tetragonal germania; HSEsol; computed E_g: 3.58 eV; vs experiment: band gap = 4.6 eV (rutile, single crystal, spectroscopic ellipsometry)
ScAg5As (P4/mmm, tetragonal); r2SCAN+SOC; computed E_g: 0.00 eV
Nb2WSi3C6 (P3m1, trigonal), +6.75% shear deformation between [11-20] and [0001]; HSE06; computed E_g: 0.00 eV
ZrTa3C4 (C2/m, monoclinic); vdW-DF-cx; computed E_g: 0.00 eV
monoclinic aluminum niobate, +1.6% [010] uniaxial strain; r2SCAN+rVV10; computed E_g: 3.93 eV
C10H5FN2 (P-1, triclinic); r2SCAN+D3(BJ); computed E_g: 2.43 eV
Fe3Ir4 (I4/mmm, tetragonal); PBEsol; computed E_g: 0.00 eV
NbB (Pnma); HSE06; computed E_g: 0.00 eV; vs experiment: NbB (Cmcm): band gap = 0 eV (a metal, no gap)
Y3RuSn3Ge2 (P-62m, hexagonal); r2SCAN+SOC; computed E_g: 0.00 eV
ZrTe2 (zirconium ditelluride) (P6_3mc, hexagonal); OFR2; computed E_g: 0.00 eV
MgBiSeS (R3m); r2SCAN; computed E_g: 0.00 eV
Li2HPS4 (P1), -1% uniaxial strain along [100]; r2SCANh; computed E_g: 3.57 eV
Ir8Ni3 (C2/m), +0.75% uniaxial strain along [001]; optB88-vdW; computed E_g: 0.00 eV
VTiSi4 (F222, orthorhombic), -3% isotropic strain within the (001) plane; r2SCAN; computed E_g: 0.00 eV
Nb8Pd (Fmmm, orthorhombic); HSE06; computed E_g: 0.00 eV
CdHg3BeSe5 (Imm2, orthorhombic); HSE06; computed E_g: 0.68 eV
Sc4CoRu3C8 (I-42m, tetragonal), under an applied pressure of 1.5 GPa; HSE06; computed E_g: 0.00 eV
Np3Te4 (I-43d, cubic); HISS; computed E_g: 0.00 eV
K3NbO2SeS (Cm); mTASK; computed E_g: 4.63 eV
In3B2As4Sb (Cm, monoclinic); evGW@r2SCAN; computed E_g: 0.53 eV
PdSe5SF2 (P1); GW (G₀W₀@r2SCAN); computed E_g: 1.93 eV
hexagonal diamond silicon (P6_3/mmc, hexagonal), +1.5% shear deformation between [11-20] and [0001]; vdW-DF3-opt1; computed E_g: 0.39 eV; vs experiment: unstrained Si (4-layer polytype, P63/mmc): band gap = 1.2 eV (optical transmission)
Mn2NiSn (P4/mmm); HSE06; computed E_g: 0.00 eV
langasite-type Sr3Fe3Si2NbO14, uud state; OFR2; computed E_g: 1.24 eV